- orthorhombic Sc<sub>4</sub>Li<sub>2</sub>AlGa<sub>3</sub> [Amm2]: PET-OMAD-S (machine-learned potential) mean atomic volume 19.0 Å3/atom
- monoclinic Cu<sub>3</sub>AuAg<sub>6</sub> [C2]: PBEsol mean atomic volume 15.2 Å3/atom
- monoclinic Ti<sub>3</sub>CuAl<sub>2</sub> [P2/m]: r2SCAN mean atomic volume 15.4 Å3/atom
- rhombohedral In<sub>5</sub>AsSb<sub>4</sub> [R-3m]: PBEsol mean atomic volume 26.5 Å3/atom
- oP10-CrB<sub>4</sub>: r2SCAN mean atomic volume 7.3 Å3/atom [expt.: CrB4 (Immm): volume = 7.45 Å³/atom (diffraction)]
- orthorhombic Cd<sub>2</sub>HgS<sub>3</sub> [Imm2]: vdW-DF3-opt2 mean atomic volume 25.7 Å3/atom
- monoclinic Ag<sub>4</sub>CuAl<sub>3</sub> [P2/m]: MACE-MPA-0 (machine-learned potential) mean atomic volume 16.1 Å3/atom
- orthorhombic LaScAs<sub>2</sub>Te<sub>2</sub> [Pmn2<sub>1</sub>]: MACE-MPA-0 (machine-learned potential) mean atomic volume 25.9 Å3/atom
- orthorhombic BiGaO<sub>3</sub> [Pmc2<sub>1</sub>]: HSE06 mean atomic volume 12.9 Å3/atom
- tetragonal Sc<sub>2</sub>HfP<sub>2</sub> [P4/mbm]: r2SCAN mean atomic volume 17.8 Å3/atom
- Cs4BeAsP [R3m]: r2SCAN mean atomic volume 42.2 Å3/atom
- Th4Cu3AgAs4O4 [I-42m]: MACE-MPA-0 (machine-learned potential) mean atomic volume 17.0 Å3/atom
- orthorhombic AgIn<sub>5</sub> [Cmmm]: r2SCAN mean atomic volume 24.3 Å3/atom
- triclinic Ag<sub>4</sub>Ga<sub>4</sub>Se<sub>3</sub>S<sub>5</sub> [P1]: r2SCAN mean atomic volume 22.8 Å3/atom
- monoclinic Mo<sub>4</sub>As<sub>3</sub>P [Pm]: optPBE-vdW mean atomic volume 16.3 Å3/atom
- Ag2SiTe3 [Cm]: r2SCAN mean atomic volume 30.5 Å3/atom
- MnRuBi4 [P2/m]: PBEsol mean atomic volume 23.8 Å3/atom
- monoclinic Au<sub>2</sub>Ag<sub>3</sub> [C2/m]: PBEsol mean atomic volume 16.8 Å3/atom
- monoclinic Hf<sub>2</sub>Se<sub>3</sub> [C2/c]: r2SCAN mean atomic volume 22.4 Å3/atom
- orthorhombic BaMgBi<sub>2</sub>O<sub>5</sub> [Immm]: MACE-MPA-0 (machine-learned potential) mean atomic volume 15.5 Å3/atom
- CaCu2Al2 [P4/nmm]: r2SCAN mean atomic volume 17.8 Å3/atom
- trigonal Nb<sub>3</sub>V<sub>4</sub>Sn<sub>2</sub> [P-3m1]: r2SCAN mean atomic volume 16.4 Å3/atom
- tetragonal Y<sub>4</sub>AgIn [P4/mmm]: r2SCAN mean atomic volume 28.3 Å3/atom
- BaSr2CaZr2Ti2O12 [R3m]: PBEsol mean atomic volume 13.1 Å3/atom
- orthorhombic MgHg<sub>3</sub>SeTe<sub>3</sub> [Pmm2]: MACE-MPA-0 (machine-learned potential) mean atomic volume 34.7 Å3/atom
- monoclinic Y<sub>3</sub>GaCu<sub>4</sub>O<sub>8</sub> [C2/m]: PBEsol mean atomic volume 14.0 Å3/atom
- Cd2SnGeP2As2 [C2]: HSE06 mean atomic volume 25.4 Å3/atom
- SrVSbO6 [Cm]: vdW-DF2 mean atomic volume 15.3 Å3/atom
- changchengite (IrBiS): HSE06 mean atomic volume 19.4 Å3/atom
- hexagonal BaMgCu [P-62m]: PET-OMAD-S (machine-learned potential) mean atomic volume 27.2 Å3/atom
- monoclinic Fe<sub>8</sub>Al<sub>2</sub>Si [C2/m]: PBEsol mean atomic volume 10.9 Å3/atom
- La2Si2O7 [P43212]: PBEsol mean atomic volume 13.7 Å3/atom [expt.: La2Si2O7 (P-1): volume = 13.17 Å³/atom (diffraction)]